Simulation summary

1. In2Ga3NAs4 in R3m, #160, (0001) biaxial strain, ε = +2%: r²SCAN a-axis lattice constant 4.055 Å, c lattice constant 48.37 Å, ρ 5.442 g/cm³, mean nearest-neighbor separation 2.357 Å, shortest bond length from In to its first coordination sphere 2.402 Å, distance from indium to the furthest atom in its first coordination sphere 2.651 Å
2. gold chloride AuCl in I4_1/amd, #141, (001) biaxial strain, ε = +1.5%: PBEsol+D3(BJ) theoretical band gap Eg 1.81 eV
3. intermetallic Ru2Cu2Co in Immm, #71, at the lattice parameters of Ru2Rh2Co: r²SCAN net magnetization 1.00 μ_B/atom
4. GaAlN2 in Pmmn, at 8 GPa: HSEsol theoretical min. direct gap 4.006 eV
5. Be2Zn3S2Se3 in R3m, #160: GGA-PBEsol E_form -0.76 eV atom⁻¹
6. GaWCN in P3m1: DFT-LDA electronic density of states near the Fermi level (within about 0.2 eV) 0.232 states/eV per atom, average vF 4.493 10⁵ m/s
7. intermetallic LaPt4Zn in F-43m, #216: GGA-PBEsol electron-phonon resistivity at 300 K 47.3 micro-ohm cm
8. yttrium silver selenide YAgSe2 in C2/m, #12, +1% equibiaxial strain in (010), other strain components zero: TM theoretical min. direct gap 1.856 eV
9. fluorite CaF2, applied [001]–[110] shear of +3.38%: GGA-PBEsol (remark: without LO-TO splitting) maximum zone-center phonon frequency (no LO-TO splitting) 322 cm^-1 [measured: unstrained CaF2 (fluorite, Fm-3m): highest zone-centre phonon = 320 cm⁻¹ (Raman spectroscopy)]
10. SrRu2O6 in P-31m, +2.25% shear strain between [1-100] and [0001]: GGA-PBEsol lowest Γ-point phonon frequency excluding acoustic modes (imaginary reported as negative) 100.9 cm^-1
11. silver mercury aluminum telluride AgHg2AlTe4 in I-42m, #121, 6 GPa: PET-OMat-S (machine-learned potential) V/N 30.2 A^3/atom
12. Y4Sb2S3 in P-3m1, #164: DFT-LDA electronic density of states near the Fermi level (within about 0.2 eV) 0.145 states/eV per atom